First-principles data

When Ru4Mn2Y3 in P-1 is calculated with r2SCAN, the average volume per atom is 18 Å3/atom.

When AlGa5La6 in Immm is calculated with r2SCAN, the average volume per atom is 27 Å3/atom.

When GaMg3Y4 in P4/mmm is calculated with r2SCAN, the average volume per atom is 26 Å3/atom.

We ran r2SCAN on Bi4Au3Pd in Pmm2 and found that its average volume per atom is 24 Å3/atom.

We ran r2SCAN on In4AuPdEu2 in Amm2 and found that its average volume per atom is 24 Å3/atom.

We ran r2SCAN on HfBa2F8 in Cm and found that its average volume per atom is 15 Å3/atom.

We ran r2SCAN+U on VErF6 in Fm-3m and found that its average volume per atom is 17 Å3/atom.

We ran r2SCAN+rVV10 on La2Ca2Sb2N in I4/mmm and found that its average volume per atom is 27 Å3/atom.

We ran r2SCAN on LaAu2AlSi in P4/nmm and found that its average volume per atom is 20 Å3/atom.

When CoLu3 in Pnma is calculated with r2SCAN, the average volume per atom is 23 Å3/atom.

We ran r2SCAN on Cu2MgGe in Cmcm and found that its average volume per atom is 15 Å3/atom.

We ran r2SCAN on Cu2DyNaF8 in I422 and found that its average volume per atom is 12 Å3/atom.

When InMnYTe3 in P2_1/m is calculated with r2SCAN+rVV10, the average volume per atom is 33 Å3/atom.

We ran r2SCAN on Au3Ni4 in I4/mmm and found that its average volume per atom is 14 Å3/atom.

When In2ScLa8 in Immm is calculated with r2SCAN, the average volume per atom is 34 Å3/atom.

When Y(CN2)F in P21/m is calculated with r2SCAN, the average volume per atom is 12 Å3/atom.

When In5ZnMg6 in P2/m is calculated with r2SCAN, the average volume per atom is 22 Å3/atom.

We ran r2SCAN+rVV10 on BeRb2GeSe4 in Fddd and found that its average volume per atom is 30 Å3/atom.

When C4H20Cl4CoN2O4 in P-1 is calculated with r2SCAN+U+rVV10, the average volume per atom is 10 Å3/atom. As measured, it has a volume of 9.86 Å³/atom (100 K, diffraction).

When SrMo2O12P2 in P2_1/c is calculated with r2SCAN, the average volume per atom is 14 Å3/atom.

When Cu3Ti-type SnCu3 is calculated with r2SCAN, the average volume per atom is 14 Å3/atom. As measured, it has a volume of 14.05 Å³/atom (diffraction).

We ran r2SCAN on TaRu3Ca2Ba6O18 in Cm and found that its average volume per atom is 15 Å3/atom.

When MnCaAs2 in Fmm2 is calculated with r2SCAN, the average volume per atom is 21 Å3/atom.

We ran r2SCAN on NiAs2O in P2_1/m and found that its average volume per atom is 19 Å3/atom.

When Mg2CaBa8 in Immm is calculated with r2SCAN, the average volume per atom is 54 Å3/atom.

We ran r2SCAN+U on NpNiCaO6 in C2/c and found that its average volume per atom is 13 Å3/atom.

We ran r2SCAN+rVV10 on GdBiSe3 in R3m and found that its average volume per atom is 29 Å3/atom.

When AgScSi2O6 in C2/c is calculated with r2SCAN, the average volume per atom is 12 Å3/atom.

When YEuSi2O7 in C2 is calculated with r2SCAN, the average volume per atom is 13 Å3/atom.

We ran r2SCAN on GaY6S5 in C2/m and found that its average volume per atom is 22 Å3/atom.

We ran r2SCAN on RhFeSrP2 in I-4m2 and found that its average volume per atom is 18 Å3/atom.

When V2LiRb3F9 in C2/m is calculated with r2SCAN+U, the average volume per atom is 14 Å3/atom.